First-principles data

SevenNet-l3i5 (machine-learned potential) predicts that MgV2Te4 (C2/m) has a frequency of the lowest Γ-point optical mode (negative values denote imaginary frequencies) of 66.80 cm-1.
DFT (PBEsol) predicts that BeZnTe2 (P3m1) has a frequency of the lowest Γ-point optical mode (negative values denote imaginary frequencies) of 51.04 cm-1, a mean high-frequency relative permittivity of 8.155 and a direction-averaged n(0) of 2.856.
hybrid DFT (HSE06) gives InGa5As6 (P31m) (-3% uniaxial strain along [11-20]) a frequency of the lowest Γ-point optical mode (negative values denote imaginary frequencies) of 56.02 cm-1.
CHGNet 0.3.0 (machine-learned potential) gives SrGeAs2O8 (C2/m) a frequency of the lowest Γ-point optical mode (negative values denote imaginary frequencies) of -69.53 cm-1.
DFT (PBEsol) gives LiNbO2 (P63/mmc) (-1% uniaxial strain along [11-20]) a frequency of the lowest Γ-point optical mode (negative values denote imaginary frequencies) of 69.65 cm-1, a mean high-frequency relative permittivity of 8.505 and a direction-averaged n(0) of 2.916.
DFT (PBEsol) predicts that Mg4SnSiO8 (I-4) has a frequency of the lowest Γ-point optical mode (negative values denote imaginary frequencies) of 94.25 cm-1, a mean high-frequency relative permittivity of 3.107, a direction-averaged n(0) of 1.763 and a double refraction (n_e − n_o) of 0.001.
DFT (PBEsol) gives ordered Ga0.5Al0.5N (Pmm2) a frequency of the lowest Γ-point optical mode (negative values denote imaginary frequencies) of 119.6 cm-1, a mean high-frequency relative permittivity of 5.224 and a direction-averaged n(0) of 2.286. When Ga0.5Al0.5N (alloy, P63mc) is measured, the electronic permittivity is 4.4 (film, in the basal plane, infrared ellipsometry).
r2SCAN+D4 predicts that Na3TeF (Pm-3m) (+3.6% uniaxial strain along [111], other dimensions held) has a frequency of the lowest Γ-point optical mode (negative values denote imaginary frequencies) of 94.88 cm-1, a mean high-frequency relative permittivity of 3.712, a direction-averaged n(0) of 1.927 and a double refraction (n_e − n_o) of 0.022.
DFT (r2SCAN) gives LiCdPTe4 (I-4) (-1.6% uniaxial strain along [110]) a frequency of the lowest Γ-point optical mode (negative values denote imaginary frequencies) of 27.20 cm-1.
DFT (PBEsol) gives In3Al2N3Sb2 (R3m) a frequency of the lowest Γ-point optical mode (negative values denote imaginary frequencies) of 12.34 cm-1.
MACE-MPA-0+D3(BJ) (machine-learned potential) gives ordered InSe0.25S0.75 (Cm) a frequency of the lowest Γ-point optical mode (negative values denote imaginary frequencies) of 51.21 cm-1.
DFT (PBEsol) predicts that ordered In0.25Ga0.25Al0.5N (C2/m) (at 4 GPa) has a frequency of the lowest Γ-point optical mode (negative values denote imaginary frequencies) of 148.3 cm-1.
GAM gives YPt2NiB (P4/mmm) a frequency of the lowest Γ-point optical mode (negative values denote imaginary frequencies) of 16.88 cm-1.
SevenNet-l3i5 (machine-learned potential) gives LaBrClI (Pm) (+2.25% shear strain between [100] and [010]) a frequency of the lowest Γ-point optical mode (negative values denote imaginary frequencies) of 49.63 cm-1.
DFT (r2SCAN) predicts that Be3Zn2S5 (R3m) has a frequency of the lowest Γ-point optical mode (negative values denote imaginary frequencies) of 60.76 cm-1, a mean high-frequency relative permittivity of 5.134, a direction-averaged n(0) of 2.266 and a double refraction (n_e − n_o) of 0.022.
DFT (r2SCAN) gives RbNa2SbO4 (I-42m) (+3% biaxial strain in the (001) plane, other dimensions held) a frequency of the lowest Γ-point optical mode (negative values denote imaginary frequencies) of 94.13 cm-1, a mean high-frequency relative permittivity of 2.656, a direction-averaged n(0) of 1.630 and a double refraction (n_e − n_o) of 0.015.
DFT (r2SCAN) gives SrPdH4 (Immm) (+3% shear strain between [001] and [100]) a frequency of the lowest Γ-point optical mode (negative values denote imaginary frequencies) of 106.3 cm-1, a mean high-frequency relative permittivity of 4.927 and a direction-averaged n(0) of 2.220.
hybrid DFT (HSE06) gives La7In (Fm-3m) (+3% uniaxial strain along [110]) a frequency of the lowest Γ-point optical mode (negative values denote imaginary frequencies) of -35.99 cm-1.
PET-OMat-S+D3(BJ) (machine-learned potential) gives OsBiSb (Pmn2_1) a frequency of the lowest Γ-point optical mode (negative values denote imaginary frequencies) of 64.92 cm-1, a direction-averaged lattice contribution to the thermal conductivity at 300 K of 14.71 W/m·K and a mean phonon thermal conductivity κ_ph at 300 K, excluding phonon-isotope scattering of 14.84 W/m·K.
modified Tersoff (force field) gives silicon-III (at 6 GPa) a frequency of the lowest Γ-point optical mode (negative values denote imaginary frequencies) of -112.1 cm-1.
PET-OMAD-S (machine-learned potential) gives MgLu3O (Pm-3m) (+3% biaxial strain in the (111) plane) a frequency of the lowest Γ-point optical mode (negative values denote imaginary frequencies) of 86.93 cm-1.
DFT (r2SCAN) predicts that In3B2AsSb4 (R3m) has a frequency of the lowest Γ-point optical mode (negative values denote imaginary frequencies) of 28.09 cm-1.
DFT (LDA) predicts that HfAuLi2 (F-43m) (on the lattice of HfAuZn2) has a frequency of the lowest Γ-point optical mode (negative values denote imaginary frequencies) of 127.5 cm-1.
DFT (PBEsol) gives CsAgS (P6_3/mmc) a frequency of the lowest Γ-point optical mode (negative values denote imaginary frequencies) of 46.99 cm-1.